Calculated properties

Calculations on Li2Pt3B (P4332) with HSEsol yield a lattice constant a of 6.732 Å. Experimentally, it has a = 6.755 Å (diffraction).
With SCAN, we obtain for akimotoite (MgSiO3) a volume of 8.7 Å³/atom. As measured, it has a volume of 8.75 Å³/atom (diffraction).
Calculations on L21 Ni2TaAl with DFT (r2SCAN) yield a lattice constant a of 5.935 Å. As measured, it has a = 5.96 Å.
Calculations on spinel CuRh2S4 with vdW-DF-cx yield a longitudinal speed of sound of 5.42 km/s, a transverse speed of sound of 2.41 km/s and a Debye temperature of 317 K.
With SCAN, we obtain for diopside (CaMgSi2O6) (C2/c, monoclinic) a volume of 10.9 Å³/atom. As measured, it has a volume of 10.93 Å³/atom (10 K, diffraction).
Calculations on GdB6 (Pm-3m, cubic) with r2SCAN, at 300 K with vibrations yield a volume of 10.0 Å³/atom. In the lab, GdB6 (Pm-3m) shows a volume of 9.93 Å³/atom (diffraction).
Calculations on C15 LaPt2 (Fd-3m, cubic) with BEEF-vdW yield a net moment of 0.00 μB/atom.
Calculations on Cd4As2I3 (Pa-3, cubic) with DFT (r2SCAN) yield an energy of formation of -0.47 eV/atom.